Computed values

Q: What does DFT-PBEsol give for D8₈ Mn5Si3?
A: The net magnetic moment is 1.39 μB/atom.

Q: What does SCAN give for WCo2Al (Fm-3m) (alternating spin-up and spin-down (001) planes)?
A: The net magnetic moment is 0.00 μB/atom.

Q: What does DFT-PBEsol give for LiFePO4 (I-4)?
A: The net magnetic moment is 0.57 μB/atom.
Experiment gives LiFePO4 (orthorhombic olivine, Pnma) a saturation moment per atom of 0.6286 μB (single crystal, in a saturating field, 5 K, pulsed-field magnetization).

Q: What does DFT-PBEsol give for Ni3Au (R-3m)?
A: The net magnetic moment is 0.43 μB/atom.
In the lab, Ni0.75Au0.25 (alloy, Fm-3m) shows a saturation moment per atom of 0.32 μB (quenched solid solution, from saturation magnetisation extrapolated to 0 K).

Q: What does DFT-PBEsol give for ThCr2Si2-type Co2TlS2 (I4/mmm)?
A: The net magnetic moment is 0.37 μB/atom.
Measurements on it find a net moment of 0.328 μB/atom (from the saturation magnetisation).

Q: What does revPBE give for Fe3C (Pnma) (-2.4% (001) biaxial strain, out-of-plane dimension fixed)?
A: The net magnetic moment is 1.28 μB/atom.
Experiment gives unstrained Fe3C (cementite, Pnma) a saturation moment per atom of 1.2 μB (291 K, average per Fe atom at 18 C).

Q: What does PBE+U give for NaNiZrF7 (Cmcm)?
A: The net magnetic moment is 0.20 μB/atom.

Task: estimate the PBE+rVV10L result for HfTiV2O8 (Imm2) ((001) in-plane biaxial strain of +0.8%).
Answer: net magnetic moment 0.17 μB/atom

Q: What does DFT-PBEsol give for RhCo3 (Cmmm) ((010) in-plane biaxial strain of +0.8%)?
A: The net magnetic moment is 1.44 μB/atom.

Q: What does LAK give for CrTiCN (Cm)?
A: The net magnetic moment is 0.00 μB/atom.

Q: What does LDA (VWN) give for KPrH2 (P-3m1) (at 1.5 GPa)?
A: The net magnetic moment is 0.64 μB/atom.

Q: What does PBE+U give for EuGd2Ta2O9 (I4/mmm)?
A: The net magnetic moment is 1.50 μB/atom.

Q: What does AM05 give for Ni2VSb (Fm-3m) (with the lattice vectors of Ni2MnSb)?
A: The net magnetic moment is 0.38 μB/atom.

Task: estimate the vdW-DF-cx result for AgCrTe2 (P-3m1).
Answer: net magnetic moment 0.77 μB/atom

Task: estimate the PBE+U result for Sr4IrCrO8 (Cmmm).
Answer: net magnetic moment 0.07 μB/atom

Q: What does DFT-r2SCAN give for L10 FePt?
A: The net magnetic moment is 1.78 μB/atom.
As measured, it has a net moment of 1.7 μB/atom.